Bi2Sb4Te9 (C2/m) by PBE+D3(BJ) → length of lattice vector a 22.41 Å, cell parameter along the b axis 4.309 Å, cell length c 11.18 Å, mass density 7.058 g/cm³, average nearest-neighbour interatomic distance 3.038 Å, lattice parameter β (conventional cell) 116.4 degrees
ZnSiN2 (P3m1, #156), silicon-site indium (InSi), (0001) biaxial strain ε_∥ = -0.75% (ordered-cell indexing), 25% In by GGA-PBEsol → length of lattice vector a 3.021 Å, cell length c 5.371 Å, avg. dopant–NN distance (4 neighbors) 2.094 Å, relative variation of the volume per atom 2.724 %
PdNiSi2 (Pmn21, #31) by GGA-PBEsol → length of lattice vector a 3.391 Å, cell parameter along the b axis 5.363 Å, cell length c 5.825 Å
CdHgSeTe (R3m), As substituting for Se, 1 in 7 by GGA-PBE → length of lattice vector a 4.516 Å, cell length c 22.47 Å, avg. dopant–NN distance (4 neighbors) 2.615 Å, relative variation of the volume per atom -0.574 %
HfWC (P3m1, #156) by GGA-PBEsol → length of lattice vector a 3.093 Å, cell length c 4.988 Å
diamond (C), substitutional arsenic dopant (AsC), on 1 of 54 sublattice sites by GGA-PBE → length of lattice vector a 3.621 Å, avg. dopant–NN distance (4 neighbors) 1.786 Å, relative variation of the volume per atom 4.048 %
WSBr (F-43m, #216), tungsten-site vanadium, on 1 of 8 sublattice sites by GGA-PBE → length of lattice vector a 10.06 Å, avg. dopant–NN distance (3 neighbors) 2.304 Å, relative variation of the volume per atom -0.090 %
1T-PtSe2 (P-3m1) by PBE+D3(BJ) → length of lattice vector a 3.772 Å, cell length c 4.819 Å [experimental value: a = 3.72, c = 5.06 Å (CdI2 type (C6))]
chalcopyrite CuInSe2 by GGA-PBEsol → length of lattice vector a 5.766 Å, cell length c 11.61 Å [experimental value: a = 5.782, c = 11.62 Å (tetragonal)]
PdNiGe (P4/nmm, #129) by GGA-PBEsol → length of lattice vector a 3.583 Å, cell length c 6.209 Å, mass density 9.903 g/cm³, average nearest-neighbour interatomic distance 2.385 Å, shortest interatomic distance d_min 2.353 Å [experimental value: a = 3.595, c = 6.272 Å (PbFCl type, X-ray diffraction), density 9.74 g/cm³ (PbFCl type, X-ray density, X-ray diffraction)]
Hf2N2IBr, bromine-site sulfur (SBr) in a sheet, on 1 of 4 sublattice sites by GGA-PBE → length of lattice vector a 3.641 Å, thickness excluding van der Waals radii 6.924 Å, avg. dopant–NN distance (6 neighbors) 2.813 Å, ΔA_atom/A_atom -1.463 %
InAl3PAs3 (Cm), Cd substituting for In, 1 in 4 by GGA-PBEsol → length of lattice vector a 8.098 Å, cell parameter along the b axis 8.050 Å, cell length c 7.008 Å, avg. dopant–NN distance (4 neighbors) 2.591 Å, relative variation of the volume per atom -0.162 %
α-GaGeTe by PBE+D3(BJ) → length of lattice vector a 4.068 Å, cell length c 34.64 Å, mass density 5.419 g/cm³, average nearest-neighbour interatomic distance 2.521 Å, mean interlayer distance 11.54 Å [experimental value: a = 4.048, c = 34.734 Å (alpha, trigonal layered, 300 K, powder XRD), density 5.3 g/cm³ (rhombohedral, directly measured, below X-ray density)]
Sr2TiTaO6 (I4/m, #87), tantalum-site niobium (NbTa), on 1 of 4 sublattice sites by GGA-PBEsol → length of lattice vector a 5.586 Å, cell length c 7.949 Å, avg. dopant–NN distance (6 neighbors) 2.005 Å, relative variation of the volume per atom -0.091 %
Sc4InN5 (I4/m, #87) by GGA-PBE → length of lattice vector a 7.207 Å, cell length c 4.545 Å, mass density 5.130 g/cm³, average nearest-neighbour interatomic distance 2.210 Å, shortest interatomic distance d_min 2.195 Å
Ga4SeS3 (P3m1, #156), sulfur-site chlorine (ClS) (site 2 of 3), on 1 of 12 sublattice sites by PBE+D3(BJ) → length of lattice vector a 3.666 Å, cell length c 15.56 Å, avg. dopant–NN distance (3 neighbors) 2.594 Å, relative variation of the volume per atom 0.652 %
InTe (I4/mcm, #140) by GGA-PBEsol → length of lattice vector a 8.308 Å, cell length c 7.045 Å [experimental value: a = 8.44, c = 7.13 Å (TlSe type)]
Si4C3Ge (Cm), As substituting for C (site 2 of 3), 8.33% As by GGA-PBE → length of lattice vector a 12.65 Å, cell parameter along the b axis 3.242 Å, cell length c 5.913 Å, avg. dopant–NN distance (4 neighbors) 2.397 Å, relative variation of the volume per atom 4.243 %
SrWO4 (I41/amd, #141), tungsten-site vanadium, V doping level: 25% by GGA-PBE → length of lattice vector a 7.758 Å, cell length c 6.872 Å, avg. dopant–NN distance (4 neighbors) 1.722 Å, relative variation of the volume per atom -1.109 %
Ga4AsN3 (P-43m, #215), gallium-site tin (SnGa), on 1 of 16 sublattice sites by GGA-PBEsol → length of lattice vector a 4.827 Å, avg. dopant–NN distance (4 neighbors) 2.218 Å, relative variation of the volume per atom 1.791 %
AgCuPdSn (Pmn21, #31) by GGA-PBEsol → length of lattice vector a 4.526 Å, cell parameter along the b axis 4.987 Å, cell length c 5.630 Å, mass density 10.36 g/cm³, average nearest-neighbour interatomic distance 2.749 Å, shortest interatomic distance d_min 2.740 Å
Ti2GeSi3 (C222, #21), silicon-site nickel (NiSi) (next to 3 Ge, 6 Si and 5 Ti), on 1 of 12 sublattice sites by GGA-PBEsol → length of lattice vector a 8.252 Å, cell parameter along the b axis 8.599 Å, cell length c 4.808 Å, avg. dopant–NN distance (14 neighbors) 2.797 Å, relative variation of the volume per atom 0.042 %
GeSi3O8 (Cmmm, #65) by GGA-PBE → length of lattice vector a 6.049 Å, cell parameter along the b axis 6.101 Å, cell length c 5.494 Å
Zr3GeO8 (I-42m, #121), zirconium-site vanadium (4-fold site), V doping level: 16.7% by GGA-PBE → length of lattice vector a 4.997 Å, cell length c 10.62 Å, avg. dopant–NN distance (4 neighbors) 1.860 Å, relative variation of the volume per atom -1.716 %
SnSi5 (I-4m2, #119) by GGA-PBEsol → length of lattice vector a 3.962 Å, cell length c 16.93 Å, mass density 3.240 g/cm³, average nearest-neighbour interatomic distance 2.404 Å, average distance from Sn to its 4 nearest neighbors 2.545 Å
HfTaC2 (R-3m, #166), carbon-site nitrogen (NC), N doping level: 12.5% by LDA → length of lattice vector a 3.167 Å, cell length c 15.57 Å, avg. dopant–NN distance (6 neighbors) 2.257 Å, relative variation of the volume per atom -0.687 %
GeSiO4 (P21, #4) by GGA-PBEsol → length of lattice vector a 4.999 Å, cell parameter along the b axis 5.038 Å, cell length c 7.036 Å, mass density 3.087 g/cm³, average nearest-neighbour interatomic distance 1.665 Å, lattice parameter β (conventional cell) 90.21 degrees
MgPb3O4 (I4mm, #107) by rev-vdW-DF2 → length of lattice vector a 5.693 Å, cell length c 9.617 Å, mass density 7.565 g/cm³, average nearest-neighbour interatomic distance 2.135 Å, mean interlayer distance 4.808 Å
α-Ga2O3 (R-3c, #167) by GGA-PBE → length of lattice vector a 5.066 Å, cell length c 13.64 Å [experimental value: a = 4.983, c = 13.423 Å (α, corundum)]
KSnO3 (P4mm, #99), tin-site lead (PbSn), Pb doping level: 12.5% by r²SCAN → length of lattice vector a 3.792 Å, cell length c 5.817 Å, avg. dopant–NN distance (5 neighbors) 2.122 Å, relative variation of the volume per atom 1.217 %
AgBiAsI (R3m, #160) by GGA-PBE → length of lattice vector a 4.214 Å, cell length c 22.89 Å
LiGdSe2 (R-3m, #166) by GGA-PBEsol → length of lattice vector a 4.055 Å, cell length c 19.10 Å